First-principles data

Hf2TiSiO8 (space group I-4m2) was studied in hybrid DFT (HSE06) (remark: doubtful: it includes the strain energy of another functional's geometry), where its mixing energy relative to HfSiO4 and HfTiO4 in the I41/amd structure equals 10.32 meV atom⁻¹.

Cs2TiBrI4Cl (space group Cm) was studied in DFT (LDA), where its conduction-band effective mass equals 1.10 m_0.

Within r2SCAN+rVV10, a neutral vacant Sb site (Va_{Sb}) (next to 1 Al and 3 Ga) in ordered Ga0.25Al0.75As0.25Sb0.75 (space group R3m) (32-site supercell) is found to have a computed HOMO-LUMO gap of 0.000 eV.

Within WC, ordered Hf0.75Zr0.25N (space group Pm-3m) is found to have a computed VBM–CBM gap of 0.00 eV.

Within DFT-PBE, the (110) surface of SnS2 (space group I-42d) (13.0 Å film) is found to have an electron affinity of 5.12 eV. Experiment gives SnS2 (P-3m1) an electron affinity of 4.16 eV (single crystal, 300 K, slight surface contamination, possible band bending, XPS and IPES).

Within SevenNet-l3i5 (machine-learned potential), CdPbSSe (space group I-4m2) is found to have a mean atomic volume of 25.5 Å³ per atom.

an ordered In0.5Ga0.5Bi(11-20) slab (space group R-3m) (6.4 Å thick film) was studied in DFT-PBE, where its avg. NN distance rNN equals 2.934 Å, its slab thickness d between the centres of the outermost atoms equals 4.832 Å and its minimum interatomic distance equals 2.885 Å.

Within HSE03, a sheet of Sn2SSe3 (remark: doubtful) is found to have an electron affinity of 5.22 eV.

Within DFT-PBEsol, Si substituting for Ga (site 4 of 6) in Ga6PAs5 (space group P3m1) (1 in 18) (remark: doubtful) is found to have a substitutional energy of 1.25 eV.

Within PW91, a rhombohedral lanthanum oxide fluoride(0001) slab (13.4 Å thick film) is found to have an electron affinity of 1.58 eV.

FeSi-type chromium monosilicide was studied in DFT-PBE, where its E_f equals -0.29 eV/atom. Measurements on CrSi (P213) find a formation enthalpy of -53.3 kJ/mol (298 K, Knudsen effusion mass spectrometry).

CaCu5-type GdCo5 was studied in DFT-PBEsol (remark: not the ground state), where its mass per unit volume equals 9.453 g/cm³, its avg. NN distance rNN equals 2.469 Å, its unit-cell parameter a equals 4.842 Å, its lattice constant c equals 3.910 Å and its average bond length from Co to its 6 closest atoms equals 2.407 Å. When GdCo5 (P6/mmm) is measured, the density is 8.86 g/cm³ and a = 4.97, c = 3.97 Å (hexagonal).

Within DFT (r2SCAN), a Ni3Sn2Sb2(001) slab (space group C2/m) (5.0 Å thick film) is found to have a D(E) averaged from about 0.2 eV below to about 0.2 eV above EF of 0.556 states/eV per atom.

BaAu2PbO4 (space group C2/m) was studied in MACE-MPA-0 (machine-learned potential) (remark: without LO-TO splitting), where its highest optical phonon frequency at Γ equals 478 cm-1.

Within PBEsol+U, tetragonal SrTiO3 (space group I4/mcm) is found to have a mean atomic volume of 11.9 Å³ per atom. When it is measured, the volume is 11.84 Å³/atom (diffraction).

argutite (germanium(IV) oxide) was studied in PBEsol+D3(BJ) (remark: doubtful: it includes the strain energy of another functional's geometry), where its E_f equals -1.86 eV/atom. In the lab, GeO2 (P42/mnm) shows a formation enthalpy of -580.1 kJ/mol (298.15 K).